compound  symmetry  case  functional  remark  result  experiment
monoclinic V$_2$IrTe$_6$  C2/m  -  MACE-MPA-0 (machine-learned potential)  -  bulk modulus 58 GPa  -
rhombohedral SrHfO$_3$  R$\bar{3}$c  niobium atom occupying a hafnium lattice site (NbHf), 1 in every 6 substituted  PBEsol+DMFT  -  largest lasting moment of a d shell in the paramagnet 0.826 μB; largest instantaneous moment of a d shell 1.480 μB  -
orthorhombic CaSnO$_3$  Pnma  (100) surface, t$_{film}$ = 11.4 Å  hybrid DFT (HSE06)  -  ionization energy 7.27 eV  CaSnO3 (Pnma): ionisation energy 8.305 eV (film, 12 nm, in situ UPS)
ScVAu4  P4/mmm  (101) surface, 12.8 Å film  hybrid DFT (HSE06)  -  work function 4.57 eV  -
tetragonal NbRh$_2$Zn  I4/mmm  -  optB88-vdW  doubtful: it includes the strain energy of another functional's geometry  formation energy -0.53 eV per atom  -
monoclinic MnCo$_3$Ni$_6$  P2$_1$/m  -  DFT (r2SCAN)  -  density 8.904 g/cm³; mean distance to the nearest neighbour 2.444 Å; lattice constant a 7.871 Å; lattice constant b 3.490 Å; lattice constant c 7.928 Å; β of the conventional cell 90.55 °  -
monoclinic MoReS$_3$Se  Cm  atomically thin sheet, 3-layer slab  optB86b-vdW  -  density of states within about 0.2 eV of the Fermi level 0.503 states/eV per atom  -
tetragonal BaCuAlSi$_2$  I$\bar{4}$m2  (100) surface, t$_{film}$ = 4.3 Å  vdW-DF3-opt1  -  work function 3.24 eV  -
trigonal CoNi$_3$Cu$_2$  P$\bar{3}$m1  (0001) surface, t$_{film}$ = 18.2 Å  DFT-PBEsol  -  density of states within about 0.2 eV of the Fermi level 1.215 states/eV per atom; spin polarisation near the Fermi level -71.43 %; largest spin moment on one atom 1.808 μB  -
monoclinic TaV$_5$C$_4$  C2/m  (100) surface, t$_{film}$ = 12.3 Å  DFT (r2SCAN)  -  work function 4.40 eV  -
trigonal ordered In$_{0.5}$Ga$_{0.5}$S$_{0.5}$Se$_{0.5}$  P3m1  atomically thin sheet, 1-layer  rVV10  doubtful  electron affinity 5.04 eV  -
trigonal CaMn$_2$Sb$_2$  P$\bar{3}$m1  (11$\bar{2}$0) surface, t$_{film}$ = 6.3 Å  DFT-PBEsol  not the ground state  work function 3.86 eV  -